First-principles data

Compound, Space group, Case, Theory, Remark, Result, experimental value
Al2GaInN4, "P-6m2, #187", at a pressure of 8 GPa, r2SCAN+D3(BJ)-ATM+SOC, -, hole mass (harmonic mean over directions) 0.594 m_e, -
CGe2OS, "Cc, #9", biaxially strained by -0.75% in the (001) plane, GGA-PBEsol, -, hole mass (harmonic mean over directions) 1.602 m_e, -
Ga2InP3, "Cmc2_1, #36", [100] axis strained uniaxially by +1%, GGA-PBE, -, "hole mass (harmonic mean over directions) 0.205 m_e; energy relative to the unstrained cell 0.714 meV/atom; uniaxial stress, positive in tension 1.093 GPa", -
matlockite-type ClFSr, -, -, GGA-PBEsol, -, hole mass (harmonic mean over directions) 1.436 m_e, -
Bi2Ge2Te5, "Cm, #8", biaxially strained by +1% in the (010) plane, GGA-PBEsol, doubtful: the gap is so narrow that the bands may be inverted, hole mass (harmonic mean over directions) 0.213 m_e, -
33R-SiC, R3m, +1.6% uniaxial strain along [0001], GGA-PBEsol, -, "hole mass (harmonic mean over directions) 0.704 m_e; energy relative to the unstrained cell 4.308 meV/atom; uniaxial stress, positive in tension 8.298 GPa", unstrained SiC (phase not stated): hole mass = 1 m_e (mean value)
Be2GaN2Cl, P-6m2, on the lattice of Be2LuN2Cl, MS2, doubtful, hole mass (harmonic mean over directions) 0.867 m_e, -
ScBiO2S, I4mm, -, GGA-PBEsol, -, hole mass (harmonic mean over directions) 0.642 m_e, -
orthorhombic GeS, "Pnma, #62", "under biaxial strain of +3.6% in the (100) plane, other dimensions fixed", rev-vdW-DF2, doubtful, hole mass (harmonic mean over directions) 2.952 m_e, "unstrained GeS (orthorhombic layered, Pnma): hole mass = 1.59 m_e (along b, 77 K, ARPES)"
In3N6Sc2Y, "Cm, #8", -, r2SCAN meta-GGA, doubtful, hole mass (harmonic mean over directions) 0.695 m_e, -
HfO4Sn, "Cmmm, #65", -, SCAN, -, hole mass (harmonic mean over directions) 1.746 m_e, -
GeO6Si2, "C222, #21", -, PBE+D3(BJ), doubtful, hole mass (harmonic mean over directions) 3.073 m_e, -
CsF6RbSn, "P3m1, #156", "under biaxial strain of +2% in the (10-10) plane, other dimensions fixed", GGA-PBEsol, doubtful, hole mass (harmonic mean over directions) 8.454 m_e, -
Pb4SSeTe2, "Pm, #6", -, rev-vdW-DF2, doubtful, hole mass (harmonic mean over directions) 0.188 m_e, -
AlLa2O6Sc, "I4/m, #87", -, GGA-PBE, -, hole mass (harmonic mean over directions) 1.070 m_e, -
MoS8W3, "P-6m2, #187", at a pressure of 1.5 GPa, r2SCAN meta-GGA, -, hole mass (harmonic mean over directions) 0.596 m_e, -
Li2NbO6Ta, "R-3, #148", -, GGA-PBEsol, -, hole mass (harmonic mean over directions) 1.803 m_e; shear modulus (Hill average) 99.42 GPa; Young's modulus (Hill average) 243.9 GPa; elastic constant C11 270.5 GPa; elastic constant C12 51.87 GPa, -
LaLuAl2O6, I-42m, -, r2SCAN+D3(BJ), -, hole mass (harmonic mean over directions) 1.136 m_e, -
SnWO5, Pm, "+2.25% biaxial strain in the (010) plane, other dimensions held", GGA-PBE, doubtful, hole mass (harmonic mean over directions) 2.089 m_e, -
GeN2OSi, "Cm, #8", "under biaxial strain of -1.5% in the (001) plane, other dimensions fixed", GLLB-SC, doubtful, hole mass (harmonic mean over directions) 2.508 m_e, -
HgMgS2, "P6_3mc, #186", -, GGA-PBEsol, -, hole mass (harmonic mean over directions) 0.286 m_e; shear modulus (Hill average) 16.22 GPa; Young's modulus (Hill average) 44.55 GPa; elastic constant C11 83.02 GPa; elastic constant C12 52.09 GPa, -
HfO4Zr, "R-3m, #166", -, LAK, -, hole mass (harmonic mean over directions) 0.725 m_e, -
Mo4SeTe7, "P3m1, #156", -, GGA-PBE, -, hole mass (harmonic mean over directions) 1.581 m_e, -
α-O2Te, "P4_12_12, #92", biaxially strained by -1.5% in the (100) plane, GGA-PBEsol, -, "hole mass (harmonic mean over directions) 1.587 m_e; energy relative to the unstrained cell 1.932 meV/atom; mean in-plane stress, positive in tension -1.241 GPa", -